Calculated properties

| formula | symmetry | system | functional | volume [Å³/atom] | expt. |
|---|---|---|---|---|---|
| Ba$_2$NaO$_6$Os | Fm$\bar{3}$m, #225 | - | r2SCAN meta-GGA | 14.2 | volume = 14.23 Å³/atom (diffraction) |
| MgPbZr$_6$ | P$\bar{6}$m2, #187 | - | r2SCAN meta-GGA | 22.8 | - |
| Hf5Tl2C3 | R-3m | - | r2SCAN meta-GGA | 16.7 | - |
| TaVW | Imma | - | r2SCAN meta-GGA | 16.1 | - |
| Bi6MoO12 | R-3 | no spin | r2SCAN meta-GGA | 15.4 | - |
| Al$_7$Cu$_4$O$_{16}$Sb | P2/m, #10 | - | PBE0 | 9.8 | - |
| As$_4$CaMgSi$_2$ | I$\bar{4}$, #82 | - | r2SCAN meta-GGA | 24.0 | - |
| Bi$_2$In$_2$K | P$\bar{6}$m2, #187 | - | r2SCAN+rVV10 | 37.5 | - |
| BaPd$_{4}$B | Pnma | - | MS2 | 17.0 | - |
| Cu$_3$NaO$_2$ | Ibam, #72 | - | r2SCAN+U | 12.8 | - |
| Co$_3$Fe$_4$ | R$\bar{3}$m, #166 | - | r2SCAN meta-GGA | 11.4 | - |
| AgCu$_2$S$_4$Ta | P$\bar{4}$2m, #111 | - | HSE06 hybrid DFT | 23.9 | - |